First-principles data

## AlC$_2$CuMn$_6$ [P4/mmm]
GGA-PBEsol results
V/N: 11 Å³ per atom

## HfN$_2$W [P-6], (0001) biaxial strain, ε = +1.5%
GGA-PBE results
V/N: 12 Å³ per atom

## O$_5$WZr [I4mm], pressurized to 20 GPa
r²SCAN results
V/N: 14 Å³ per atom

## NbW [Cmmm]
PET-MAD-S 1.6 (machine-learned potential) results
V/N: 17 Å³ per atom

## rock salt yttrium monoselenide, pressurized to 3 GPa
r²SCAN results
V/N: 23 Å³ per atom
observed: YSe (Fm-3m) at ambient pressure: volume = 23.19 Å³/atom (diffraction)

## CsMnO$_7$V$_2$ [P2/c]
PBE+U results
V/N: 14 Å³ per atom

## Ni$_3$PtSiSn [P3m1]
GGA-PBEsol results
V/N: 13 Å³ per atom

## Fe$_2$LuSi$_2$ [I4/mmm]
GGA-PBEsol results
V/N: 14 Å³ per atom

## TiGe [R-3m]
r²SCAN results
V/N: 16 Å³ per atom

## IrMoO$_5$ [Amm2]
GGA-PBEsol results
V/N: 13 Å³ per atom

## AuGeSc [P6$_3$mc], pressurized to 5 GPa
GGA-PBE results
V/N: 18 Å³ per atom
observed: AuGeSc (P63mc) at ambient pressure: volume = 18.34 Å³/atom (diffraction)

## yttrium orthoaluminate (YAlO$_3$) [R3]
SevenNet-l3i5 (machine-learned potential) results
V/N: 12 Å³ per atom
observed: YAlO3 (P63/mmc): volume = 12.34 Å³/atom (diffraction)

## AgGa$_2$LiS$_4$ [I-42m], (001) biaxial strain, ε = +1.2%
GGA-PBEsol results
V/N: 20 Å³ per atom

## BrMgN$_3$Zr$_2$ [P4/mmm]
optB86b-vdW results
V/N: 14 Å³ per atom

## ordered In$_{0.5}$Ga$_{1.5}$O$_3$ [R-3]
MACE-MPA-0 (machine-learned potential) results
V/N: 11 Å³ per atom

## NbMo3N4 [P2/m]
r²SCAN results
V/N: 10 Å³ per atom

## zirconium trisulfide (ZrS$_3$) [P2$_1$/m]
PBE+D3(BJ) results
V/N: 20 Å³ per atom

## Ba$_2$CoH$_6$O$_6$ [P2$_1$/c]
GGA-PBE results
V/N: 11 Å³ per atom
observed: volume = 10.73 Å³/atom (298 K, diffraction)

## ordered Ge$_{2.5}$Si$_{0.5}$N$_4$ [Pm]
GGA-PBE results
V/N: 13 Å³ per atom

## trinickel boride (Ni$_3$B) [Pnma], pressurized to 3 GPa
GGA-PBEsol results
V/N: 9 Å³ per atom
observed: Ni3B (Pnma) at ambient pressure: volume = 9.48 Å³/atom (293 K, diffraction)

## ordered Sn$_{0.625}$Ge$_{0.375}$ [Cm], ordering with Cm symmetry, 75% of pairs unlike
GFN1-xTB (tight binding) results
V/N: 30 Å³ per atom

## Ag$_3$Au$_3$Sb$_2$ [R3m], pressurized to 8 GPa
GGA-PBEsol results
V/N: 18 Å³ per atom

## cobalt monogermanide (CoGe) [Pm-3m]
GGA-PBEsol results
V/N: 12 Å³ per atom

## Mo2S2SeTe [P3m1], -2.4% biaxial strain in the (0001) plane
PBE+D3(BJ) results
V/N: 19 Å³ per atom

## PPbSbZn$_2$ [P4mm], pressurized to 1 GPa
r²SCAN results
V/N: 25 Å³ per atom

## HgPbSSe [Pmm2]
GGA-PBE results
V/N: 28 Å³ per atom

## ordered AlP$_{0.8}$As$_{0.2}$ [R3m]
GFN1-xTB (tight binding) results
V/N: 21 Å³ per atom

## CrO$_4$W [P-42$_1$m], (110) biaxial strain, ε = +3%
GGA-PBEsol results
V/N: 11 Å³ per atom

## HfSn3O8 [P2/m], +2.4% biaxial strain in the (001) plane
GGA-PBEsol results
V/N: 12 Å³ per atom

## Ga2AlAs3 [Cm]
GFN1-xTB (tight binding) results
V/N: 23 Å³ per atom

## AuGaScY [P-43m], (001) biaxial strain, ε = -0.8%
PET-OMAD-S (machine-learned potential) results
V/N: 20 Å³ per atom

## Cs$_2$K$_3$LiO$_2$Te [P-4m2]
GGA-PBEsol results
V/N: 32 Å³ per atom